DFT results

r2SCAN+D3(BJ)-ATM gives Pd2AlSn (P2_1/c) ([001] axis strained uniaxially by -1.6%) a computed E_g of 0.00 eV.
PBEsol predicts that CuAu-I-type PtMn ([100] axis strained uniaxially by +2.25%) has a computed E_g of 0.00 eV. When unstrained PtMn (P4/mmm) is measured, the band gap is 0 eV (metallic, no gap).
HSE06 gives hcp Cu (P63/mmc) (+4.5% biaxial strain in the (0001) plane, other dimensions held) a computed E_g of 0.00 eV. In experiments on unstrained Cu (phase not stated), the band gap is 0 eV (a metal, no gap).
r2SCAN+rVV10 gives GeSc2S2Te2 (Imm2) (+1.5% strain along the [010] axis, no transverse cell relaxation) a computed E_g of 0.00 eV.
rVV10 gives C24H15F6O8PS8 (P-1) (remark: doubtful: the gap is so narrow that the bands may be crossed or inverted) a computed E_g of 0.05 eV.
HSE06 predicts that Ti2Cr2CN3 (Cmm2) has a computed E_g of 0.00 eV.
r2SCAN gives Mo2Co3Ni3 (P-6m2) a computed E_g of 0.00 eV.
PBE0 predicts that CdHg3S4 (R3m) has a computed E_g of 1.25 eV.
r2SCAN+rVV10 predicts that Mn3In2Si (Cmmm) has a computed E_g of 0.00 eV.
r2SCAN predicts that CuAuIn3 (P2/m) (in the unit cell of PdAuIn3) has a computed E_g of 0.00 eV.
SCAN+rVV10 gives MoTiSe4 (C2/m) a computed E_g of 0.00 eV.
rev-vdW-DF2 predicts that lanthanum monoantimonide (LaSb) (Pm-3m) (in the unit cell of LaAs) has a computed E_g of 0.00 eV. Experimentally, unstrained LaSb (NaCl type, Fm-3m) has a band gap of 0 eV (a metal, no gap).
MN12-SX gives C4H5N3O2 (P1) (under 6 GPa) a computed E_g of 3.00 eV.
PBEsol predicts that Pd3Cu2 (R-3m) has a computed E_g of 0.00 eV.
MN15 predicts that Cu3PSSe3 (Cm) (remark: doubtful) has a computed E_g of 3.48 eV.
WC gives ordered Sn0.25Ge0.5Si0.25Se2 (P-4) ((100) biaxial strain, ε = -0.5%) a computed E_g of 1.72 eV.
AM05 predicts that Hf4Ru3Zn (P4/mmm) (at 8 GPa) has a computed E_g of 0.00 eV.
rVV10 predicts that Pd2Ge3 (P6_3/mmc) has a computed E_g of 0.00 eV.
N12 predicts that Ba2Bi2O5 (P2_1/c) has a computed E_g of 2.06 eV.
LDA predicts that VFe (P4/nmm) has a computed E_g of 0.00 eV.
HSE06 predicts that Pb2LaTaO6 (C2/m) has a computed E_g of 3.05 eV.
MS-B86bl gives Au3Cd4 (I4/mmm) (in the unit cell of Au3Ag4) a computed E_g of 0.00 eV.
r2SCAN+D3(BJ) gives InSbS (C2/m) a computed E_g of 1.13 eV.
LDA predicts that VPO5 (P4/nmm) (remark: doubtful: it relaxed to a cell whose proportions differ from the given one's by over 8%) has a computed E_g of 1.41 eV.
SCAN+rVV10 predicts that Ta3B4 (Immm) ((001) biaxial strain, ε = +1.2%) has a computed E_g of 0.00 eV.
AM05 gives ordered Sr0.5Ca0.5PdAl2Si (C2) a computed E_g of 0.00 eV.
r2SCAN+SOC predicts that Y2PdAg (Fm-3m) has a computed E_g of 0.00 eV.
rVV10 predicts that HfMo2Se8 (P-3m1) has a computed E_g of 0.21 eV.
HSEsol predicts that ordered GaP0.2As0.4Sb0.4 (I-4m2) has a computed E_g of 0.74 eV.
r2SCAN gives MoCo3Si4 (R3) (-0.5% biaxial strain in the (0001) plane) a computed E_g of 0.00 eV.
SCAN predicts that W2MoSe6 (P-6m2) ((0001) biaxial strain, ε = -1.5%) has a computed E_g of 1.20 eV.
r2SCAN+D3(BJ) gives C14H18Ag2Cl4N2 (C2/m) a computed E_g of 0.61 eV.